Calculated properties

r2SCANh predicts that tetragonal Ag16 As1 B8 Ga7 S32 (I-4, no. 82) has an atomic volume of 18.9 Å³ per atom. HSE06 gives orthorhombic distrontium cerate (Pbam, no. 55) an atomic volume of 16.2 Å³ per atom. r2SCAN+D4 gives stibioclaudetite (SbAsO3) an atomic volume of 16.1 Å³ per atom. Measurements on SbAsO3 (P21/c) find a volume of 16.22 Å³/atom (diffraction). HSE06 gives tetragonal lanthanum copper oxysulfide (P4/nmm, no. 129) an atomic volume of 17.0 Å³ per atom. In experiments on LaCuOS (P4/nmm), the volume is 17.00 Å³/atom (diffraction). r2SCAN+rVV10 gives chalcopyrite magnesium germanium phosphide an atomic volume of 21.9 Å³ per atom. r2SCAN+rVV10 predicts that Ag2HgSiSeS3 (Pmn21) has an atomic volume of 22.7 Å³ per atom. r2SCAN gives rhombohedral Ba3 Na1 O6 V1 (R-3c, no. 167) an atomic volume of 15.6 Å³ per atom. r2SCAN gives monoclinic S2 Sc3 Te2 (C2/m, no. 12) an atomic volume of 23.8 Å³ per atom. r2SCAN gives Ca2Pd2Sn (C2/c) an atomic volume of 22.8 Å³ per atom. r2SCAN+U predicts that triclinic ordered Ba0.875Sr0.125CrF5 (P1, no. 1) has an atomic volume of 13.8 Å³ per atom. PBEsol predicts that tetragonal Ba1 Cr1 F4 (I4/mcm, no. 140) has an atomic volume of 16.6 Å³ per atom. r2SCAN predicts that tetragonal Al2 Os1 W2 (I4/mmm, no. 139) has an atomic volume of 14.8 Å³ per atom. r2SCANh predicts that YGa15As12P4 (R3m) has an atomic volume of 22.6 Å³ per atom. r2SCAN predicts that monoclinic Co3 Si1 Sn5 (C2/m, no. 12) has an atomic volume of 20.2 Å³ per atom. r2SCAN gives WC-type molybdenum monocarbide an atomic volume of 10.3 Å³ per atom. r2SCAN predicts that orthorhombic Ir1 Re5 Ti6 (Immm, no. 71) has an atomic volume of 14.9 Å³ per atom.